triclinic ordered Tl4Al2SiTe1.5Se5.5 (P1) / G0W0@r2SCAN / computed Eg (G0W0): 2.41 eV
rhombohedral Mg13TlTe7Se7 (R3) / HSEsol / energy relative to the most stable decomposition products: 81 meV atom⁻¹
triclinic Mn7Ag8PoF48 (P1) / r2SCAN+U / computed band gap: 0.8 eV
cubic TaTi3N4 (Pm-3m) / r²SCAN / incompressibility: 313 GPa
triclinic TiGaScZnO6 (P-1) / r²SCAN / ε∞ (r2SCAN): 4.36
orthorhombic Cu2BaO4 (Cmmm) / r2SCAN+U / magnetic moment per atom: 0.0 μ_B/atom
orthorhombic B4ON3F (Pnma) / r2SCAN+rVV10 / modulus of rigidity: 38 GPa / Young's modulus E: 96 GPa
Ba2NiIrO6 (I4/mmm), neutral O vacancy / r2SCAN+U / change in total supercell magnetisation on introducing a vacancy: 0.00 μB
orthorhombic CuThCsPo3 (Pnma) / HSE06 / computed band gap: 1.3 eV
orthorhombic TiCrBa4S8 (Pmc2_1) / r²SCAN (remark: the magnetic order is undecided) / magnetic moment per atom: 0.1 μ_B/atom
stannite SnHgCu2Se4 (I-42m) / r²SCAN / mean atomic volume: 25 Å3/atom [lab value: volume 24.25 Å³/atom (diffraction)]
monoclinic Ta3GaCd2Tl2O14 (C2/m) / r2SCAN+rVV10 / magnetic moment per atom: 0.0 μ_B/atom
orthorhombic Ga3Li3As4O12 (P2_12_12) / r²SCAN / formation enthalpy: -1.8 eV per atom
orthorhombic InMgSbTe (I2_12_12_1) / r2SCAN+rVV10 / incompressibility: 40 GPa
NiNbO4 (P-1) / r²SCAN / incompressibility: 179 GPa
monoclinic InZn2CuTe2Se2 (C2) / r2SCAN+rVV10 / mean atomic volume: 26 Å3/atom
orthorhombic Rh3YO6 (P2_12_12_1) / r²SCAN / computed band gap: 1.2 eV
cubic AcSCl (F-43m), (211) facet / r²SCAN / surface formation energy: 0.6 J m-2
orthorhombic GaNiCo3Fe2Si (Pmn2_1) / r²SCAN / theoretical density: 8.14 g cm⁻³ / energy relative to the most stable decomposition products: 39 meV atom⁻¹ / cohesive energy of the solid: 4.79 eV per atom / DOS at EF: 0.46 per eV per atom
rhombohedral Tl2Zr4C3 (R-3m) / r²SCAN / magnetic moment per atom: 0.0 μ_B/atom
triclinic ordered In0.5Ga0.5AlTe3 (P1) / HSE06 / computed minimum vertical gap between the valence and conduction bands: 1.45 eV / computed Eg^SOC: 1.21 eV / theoretical density: 4.94 g cm⁻³ / energy relative to the most stable decomposition products: 20 meV atom⁻¹
MgZnO2 (Pmmn) / r2SCAN+rVV10 / formation enthalpy: -2.3 eV per atom
MgBe4Se2S3 (Cmc21), carriers: holes / HSE06 / mh* in the lightest direction (HSE06): 0.29 mₑ / maximum effective mass of holes over all directions with the HSE06 hybrid functional: 33.16 mₑ / assured hole DOS mass mdh calculated with the HSE06 hybrid functional: 1.08 mₑ / valence band complexity factor Nv*K* from HSE06: 2.0 / assured hole complexity factor calculated with the HSE06 hybrid functional: 2.0 / HSE06 minimum direct VB1–VB2 splitting near the VBM: 0.23 eV
tetragonal ordered Mg0.5Cd0.5Se (P-4m2) / r2SCAN+rVV10 / magnetic moment per atom: 0.0 μ_B/atom